First-principles data

We ran GLLB-SC on ordered Cd0.75Zn0.25Te0.25Se0.75 (space group Amm2, #38) and found that its CBM effective mass is 0.09 m_0.
We ran GGA-PBEsol on the point defect C_N (site 2 of 4) in ordered In0.75Ga0.25N (space group P3m1, #156) (substituted fraction x = 1/16) and found that its length of lattice vector a is 3.438 Å, its c-axis lattice parameter is 11.29 Å, its average bond length at the dopant site (4 nearest neighbors) is 2.145 Å and its ΔV_atom/V_atom is 0.396 %.
When RbCdF3 (rubidium cadmium fluoride) (space group Pm-3m, #221) is calculated with HSE06@PBE, the calculated band gap is 5.02 eV.
When the (100) surface of ordered Sn0.5Si0.5O2 (space group P-421m, #113) (4.5 Å thin film) is calculated with LDA, the E_vac − E_CBM is 5.79 eV.
We ran GGA-PBE on the point defect N_O in LaOH (space group P4/nmm, #129) (with 12.5% nitrogen) and found that its length of lattice vector a is 8.122 Å, its c-axis lattice parameter is 5.701 Å, its average bond length at the dopant site (4 nearest neighbors) is 2.461 Å and its ΔV_atom/V_atom is 0.686 %.
We ran PW91 on the point defect In_Ga^{0} in ScIn2GaO6 (scandium indium gallium oxide) (space group R3, #146) (relative to the pure elements, supercell of 40 atoms) (remark: doubtful: it includes the strain energy of another functional's geometry) and found that its defect formation enthalpy ΔH_f is 1.21 eV.
We ran PBE+D3 on the (100) surface of PbSn3O8 (lead tin oxide) (space group Cmmm, #65) (3.4 Å thin film) (remark: doubtful: it includes the strain energy of another functional's geometry) and found that its surface energy γ is 1.69 J/m2.
We ran r²SCAN on Ta6SnSb (tantalum tin antimonide) (space group Pm-3, #200) (remark: doubtful: it includes the strain energy of another functional's geometry) and found that its ΔH_f is -0.13 eV/atom.
We ran GGA-PBE on the point defect P_Si in diamond cubic silicon (space group Fd-3m, #227) (substituted fraction x = 1/54) (remark: doubtful) and found that its net spin magnetic moment per cell is 0.009 μ_B and its max. atomic spin moment m_s is 0.000 μ_B.
We ran r²SCAN on the (010) surface of B3SbAs2 (space group Imm2, #44) (20.9 Å thin film) and found that its avg. NN distance r_NN is 2.097 Å, its film thickness measured between the outermost atomic centers is 19.62 Å and its smallest interatomic separation is 2.067 Å.
We ran LDA on a neutral Hg vacancy (11-fold site) in Hg (space group P6/mmm) (27-atom cell) and found that its density of states within about 0.4 eV of the Fermi energy is 0.256 states/eV per atom.
We ran rev-vdW-DF2 on a neutral Al vacancy (site 2 of 3) in MoAl5 (space group P6322) (48-atom cell) (remark: doubtful) and found that its density of states within about 0.4 eV of the Fermi energy is 0.281 states/eV per atom.
We ran LDA on the point defect F_O (3-fold site) in ordered Mg0.5Zn0.5GeO3 (space group R3, #146) (substituted fraction x = 1/24) (remark: doubtful: it includes the strain energy of another functional's geometry) and found that its substitution energy E_sub is 1.50 eV.
When the (001) surface of rock-salt barium selenide (space group Fm-3m, #225) (9.9 Å thin film) is calculated with PET-OMat-S (machine-learned potential), the surface energy γ is 0.29 J/m2.
We ran LDA on Ni2Zn2SbAs (space group P4mm) and found that its density of states within about 0.4 eV of the Fermi energy is 0.401 states/eV per atom.
We ran GGA-PBE on a sheet of HfZrP2Cl2 and found that its ionization energy is 5.82 eV.
We ran PW91 on the (11-20) surface of CuInO2 (copper indium oxide) (space group R3m, #160) (5.1 Å thin film) and found that its calculated band gap is 0.00 eV.
We ran GGA-PBEsol on the (110) surface of HfSnS4 (hafnium tin sulfide) (space group Imma, #74) (10.2 Å thin film) and found that its avg. NN distance r_NN is 2.444 Å, its film thickness measured between the outermost atomic centers is 8.578 Å and its smallest interatomic separation is 2.392 Å.
We ran LDA on the (110) surface of half-Heusler TiPtGe (8.3 Å thin film) and found that its E_vac − E_CBM is 4.44 eV.
We ran GGA-PBEsol on the point defect H_i^{0} in rock-salt indium nitride (space group Fm-3m, #225) (32-atom simulation cell) and found that its density of states within about 0.4 eV of the Fermi energy is 0.053 states/eV per atom.
When the (10-11) surface of hcp Sc (space group P63/mmc) (5.0 Å film) is calculated with LDA (remark: doubtful: the average over energy may be far from the value at the Fermi level itself, and can even change the other way), the density of states within about 0.2 eV of the Fermi energy is 2.416 states/eV per atom.
We ran GGA-PBE on the (100) surface of NiFe (space group P4/nmm) (7.5 Å film) and found that its avg. NN distance r_NN is 2.411 Å, its film thickness measured between the outermost atomic centers is 6.074 Å and its smallest interatomic separation is 2.373 Å.
When C49 hafnium disilicide is calculated with MACE-MPA-0 (machine-learned potential), the volume per atom is 16.1 Å³ per atom. As measured, it has a volume of 16.23 Å³/atom (diffraction).
When ordered MgSn0.5Si0.5N2 (space group Pc, #7) is calculated with GGA-PBEsol, the mean Sn–neighbor distance (4 nearest neighbors) is 2.042 Å.
We ran PET-OMat-S+D3(BJ) (machine-learned potential) on the point defect Nb_Mo in ordered W0.5Mo0.5Se2 (space group P-6m2, #187) (1-in-4 doping, with -1.2% equibiaxial strain parallel to (0001)) and found that its substitution energy E_sub is -0.47 eV.
We ran GGA-PBE on the (100) surface of Pt3Se4Te2 (space group C2/m, #12) (13.4 Å thin film) and found that its density of states within about 0.2 eV of the Fermi energy is 0.391 states/eV per atom.
We ran PET-OMat-S (machine-learned potential) on the point defect V_Te^{0} (5-fold site) in LuTe2 (lutetium telluride) (space group P4/nmm, #129) (24-atom simulation cell, Te-rich chemical potentials) and found that its defect formation enthalpy ΔH_f is 2.71 eV.
When the point defect H_i^{0} in TaNbN (tantalum niobium nitride) (space group P3m1, #156) (27-atom simulation cell) is calculated with GGA-PBEsol, the maximum displacement of a host atom from its unrelaxed position is 0.038 Å.
We ran r2SCAN+rVV10 on Cu (copper) (space group Fm-3m, #225) (remark: doubtful) and found that its density of states within about 0.4 eV of the Fermi energy is 0.282 states/eV per atom.
When the (100) surface of RuIrNiSi6 (ruthenium iridium nickel silicide) (space group Imm2, #44) (5.8 Å thin film) is calculated with GGA-PBE, the work function φ is 4.88 eV.
When the (100) surface of LaMnAs (lanthanum manganese arsenide) (space group P4/nmm, #129) (8.0 Å thin film) is calculated with SevenNet-0 (machine-learned potential), the surface energy γ is 0.87 J/m2.
We ran LDA on the (11-20) surface of ordered Ta0.5Nb0.5N (space group P-6m2, #187) (7.3 Å thin film) and found that its surface energy γ is 3.52 J/m2.